{"formula": "tetragonal ordered PbS₀.₂Se₀.₈", "sg": "No. 139", "xc": "r2SCAN", "directionally averaged hole effective mass (harmonic mean) [mₑ]": 0.139}
{"formula": "tetragonal B₂NP", "sg": "No. 115", "xc": "PBEsol", "directionally averaged hole effective mass (harmonic mean) [mₑ]": 0.298, "G_VRH [GPa]": 211.6, "aggregate Young's modulus Y (VRH) [GPa]": 489.4, "stiffness matrix element C11 [GPa]": 523.2, "stiffness matrix element C12 [GPa]": 54.54}
{"formula": "orthorhombic ordered CdS₀.₄Te₀.₆", "sg": "No. 44", "xc": "N12", "directionally averaged hole effective mass (harmonic mean) [mₑ]": 0.420}
{"formula": "tetragonal Ba₄H₄ICl₃", "sg": "No. 107", "xc": "PBEsol", "directionally averaged hole effective mass (harmonic mean) [mₑ]": 1.038, "G_VRH [GPa]": 15.34, "aggregate Young's modulus Y (VRH) [GPa]": 39.95, "stiffness matrix element C11 [GPa]": 63.31, "stiffness matrix element C12 [GPa]": 20.94}
{"formula": "orthorhombic Al₂PTaO₈", "sg": "No. 65", "xc": "LDA", "directionally averaged hole effective mass (harmonic mean) [mₑ]": 1.816}
{"formula": "rhombohedral KMg₄Sb₃", "sg": "No. 166", "xc": "r2SCAN", "directionally averaged hole effective mass (harmonic mean) [mₑ]": 0.313}
{"formula": "trigonal MgHgZnS₃", "sg": "No. 156", "xc": "PBEsol", "directionally averaged hole effective mass (harmonic mean) [mₑ]": 0.346, "G_VRH [GPa]": 20.04, "aggregate Young's modulus Y (VRH) [GPa]": 54.42, "stiffness matrix element C11 [GPa]": 95.36, "stiffness matrix element C12 [GPa]": 50.18}
{"formula": "tetragonal copper indium selenide (CuInSe₂)", "sg": "No. 121", "xc": "PBEsol", "directionally averaged hole effective mass (harmonic mean) [mₑ]": 2.012, "G_VRH [GPa]": 8.78, "aggregate Young's modulus Y (VRH) [GPa]": 23.22, "stiffness matrix element C11 [GPa]": 34.72, "stiffness matrix element C12 [GPa]": 27.60, "stiffness matrix element C13 [GPa]": 11.43, "expt.": "CuInSe2 (I-42d): shear modulus = 21.81 GPa (polycrystal, 295 K, from pulse-echo speeds of sound); CuInSe2 (chalcopyrite, I-42d): hole mass = 0.71 m_e (300 K), Young's modulus = 68.8 GPa (ultrasound)"}
{"formula": "monoclinic ordered Al₀.₇₅Ga₀.₂₅As₀.₅Sb₀.₅", "sg": "No. 5", "xc": "PBEsol", "directionally averaged hole effective mass (harmonic mean) [mₑ]": 0.183, "G_VRH [GPa]": 34.23, "aggregate Young's modulus Y (VRH) [GPa]": 86.63, "maximum phonon frequency at Γ (simulation cell) [cm⁻¹]": 350.5, "Al₂AsSb–Ga₂AsSb mixing energy (I4̄2d endmembers as reference) [meV per atom]": 2.960, "ν_VRH": 0.265}
{"formula": "rhombohedral NaAlS₂", "sg": "No. 160", "xc": "r2SCAN", "remark": "doubtful", "directionally averaged hole effective mass (harmonic mean) [mₑ]": 0.827}
{"formula": "monoclinic scandium orthoaluminate (ScAlO₃)", "sg": "No. 11", "xc": "PBEsol", "remark": "doubtful", "directionally averaged hole effective mass (harmonic mean) [mₑ]": 2.266}
{"formula": "monoclinic ordered In₀.₅Ga₀.₅As₀.₂₅Sb₀.₂₅P₀.₅", "sg": "No. 6", "xc": "MS2", "directionally averaged hole effective mass (harmonic mean) [mₑ]": 0.132, "In₂Ga₂AsSb₃–In₂Ga₂AsP₃ mixing energy (Pm endmembers as reference) [meV per atom]": 9.284}
{"formula": "monoclinic SrMg₄O₅", "sg": "No. 12", "xc": "r2SCAN", "directionally averaged hole effective mass (harmonic mean) [mₑ]": 1.000, "maximum phonon frequency at Γ (simulation cell) [cm⁻¹]": 622.0}
{"formula": "K3Ag3Sb2", "sg": "R-3m", "xc": "r2SCAN", "remark": "doubtful", "directionally averaged hole effective mass (harmonic mean) [mₑ]": 0.660}
{"formula": "In2CdF4", "sg": "I4/mmm", "xc": "r2SCAN+rVV10", "directionally averaged hole effective mass (harmonic mean) [mₑ]": 0.564, "G_VRH [GPa]": 23.86, "aggregate Young's modulus Y (VRH) [GPa]": 60.83, "stiffness matrix element C11 [GPa]": 82.12, "stiffness matrix element C12 [GPa]": 53.09}
{"formula": "cubic sodium tetrathioantimonate (Na₃SbS₄)", "sg": "No. 215", "xc": "r2SCAN", "remark": "doubtful", "directionally averaged hole effective mass (harmonic mean) [mₑ]": 2.648}
{"formula": "InGa2BAs3P", "sg": "Cm", "xc": "HSEsol+SOC", "directionally averaged hole effective mass (harmonic mean) [mₑ]": 0.158, "InGa₂BAs₄–InGa₂BP₄ mixing energy (Cm endmembers as reference) [meV per atom]": 9.741}
{"formula": "NaLi2TaSSe3", "sg": "Cm", "xc": "SG4", "remark": "doubtful", "directionally averaged hole effective mass (harmonic mean) [mₑ]": 2.358}
{"formula": "rhombohedral CrAlH₆", "sg": "No. 148", "xc": "PBEsol", "remark": "doubtful", "directionally averaged hole effective mass (harmonic mean) [mₑ]": 2.305}
{"formula": "YLuVAsO8", "sg": "I-4m2", "xc": "LDA+U", "remark": "doubtful", "directionally averaged hole effective mass (harmonic mean) [mₑ]": 4.141}
{"formula": "Hf2TaIrO8", "sg": "Cmm2", "xc": "r2SCAN", "directionally averaged hole effective mass (harmonic mean) [mₑ]": 1.839}
{"formula": "Ba2PtO4", "sg": "Cmmm", "xc": "r2SCAN", "directionally averaged hole effective mass (harmonic mean) [mₑ]": 1.140}
{"formula": "monoclinic Cs₄SiCN₄", "sg": "No. 12", "xc": "PBEsol", "remark": "doubtful", "directionally averaged hole effective mass (harmonic mean) [mₑ]": 2.762}
{"formula": "tetragonal ordered AgGa₀.₅Al₀.₅S₂", "sg": "No. 82", "xc": "r2SCAN", "directionally averaged hole effective mass (harmonic mean) [mₑ]": 0.760, "G_VRH [GPa]": 20.62, "aggregate Young's modulus Y (VRH) [GPa]": 56.33, "stiffness matrix element C11 [GPa]": 92.10, "stiffness matrix element C12 [GPa]": 60.89}